DFT results

Compound	Space group	Theory	Theoretical smallest direct band-gap energy Eg,dir [eV]	experiment
rhombohedral InSbSe₃	R3m	rev-vdW-DF2	0.82	InSbSe3 (Pnma): band gap = 0.92 eV (optical measurement)